Calculated properties

- CuLaO4Sr in #107, +3% (001) biaxial strain: PET-MAD-S 1.6 (machine-learned potential) average volume per atom 13.4 A^3/atom
- AgBr2Cu in #160, ε_[0001] = +2.25%, uniaxial: GFN1-xTB (tight binding) average volume per atom 27.8 A^3/atom
- Mg2O6ScTa in #25: MACE-MPA-0 (machine-learned potential) average volume per atom 14.0 A^3/atom
- ε-InSe in P-6m2: PBEsol+D3(BJ) average volume per atom 28.2 A^3/atom
- Co5Pd in P-3m1, -1.6% uniaxial strain along [1-100]: MACE-MPA-0 (machine-learned potential) average volume per atom 11.7 A^3/atom
- Al2InSb3 in #119: PET-MAD-S 1.6+D3(BJ) (machine-learned potential) average volume per atom 30.7 A^3/atom
- zincblende GaN in #216: DFT (PBE) average volume per atom 11.8 A^3/atom; vs measured: GaN (P63mc): volume = 11.52 Å³/atom (diffraction)
- MnSe2 in Pa-3, no spin: DFT (PBE) average volume per atom 16.8 A^3/atom